First-principles data

## tetragonal SrPbW2O8 (I-4, #82), F replacing O
the study of a defect in HSE06 (with r²SCAN+rVV10's lattice and size correction) results
EC − ED of the dopant (HSE06): 1.42 eV
HSE06 acceptor ionisation energy of the defect, measured from the top of the valence band: 4.32 eV
HSE06 energy separation between the deepest defect level and the nearest band edge: 1.42 eV

## hexagonal SrHfN2 (P63/mmc, #194), neutral N-site vacancy, N-rich
r²SCAN results
energy of formation: 3.15 eV

## cubic Ni2GaO4 (Fd-3m, #227), (100) facet
r²SCAN results
remark: on the Ga side of (100), next to Ni and O
DFT-r2SCAN reaction barrier for H2 dissociation from the adsorbed molecular precursor: 0.74 eV
DFT-r2SCAN reaction barrier for H2 dissociation starting from the free molecule and clean surface: 0.63 eV
ETS for H2 dissociation in r2SCAN: 0.63 eV

## rhombohedral Ba2Th2SbAs3 (R-3m, #166), (10-14) facet
r²SCAN+rVV10 results
surface energy: 1.19 J m⁻²

## ZnZr(BO3)2 (R-3)
HSE results
ΔEf: -2.62 eV/atom

## tetragonal SrCaW2O8 (I-4, #82)
a hybrid's calculation of manganese's light (HSE06 ΔSCF on r²SCAN+U's structure, scaled to measurement) results
Mn²⁺ photoluminescence (PL) energy: 2.28 eV

## hexagonal AlRhO3 (P63/mmc, #194)
r²SCAN results
G-modulus: 123 GPa
elastic modulus (E): 317 GPa

## rhombohedral Ti3Mo2Tc2 (R-3m, #166), (10-17) facet
r²SCAN results
surface energy: 2.72 J m⁻²

## Ta8Nb4N11 (R-3m)
r²SCAN results
ΔEf: -1.26 eV/atom

## orthorhombic Tl2GeO3 (Aem2, #39)
r²SCAN results
crystal density: 7.74 g cm⁻³
cohesive energy of the solid: 4.08 eV/atom

## triclinic Cd3Zn7Al4Se15 (P1, #1)
r²SCANh results
ΔEf: -0.89 eV/atom

## orthorhombic B2S3 (Ama2, #40)
optB86b-vdW results
crystal density: 1.90 g cm⁻³
expt.: B2S3 (monoclinic, P21/c): density = 1.93 g/cm³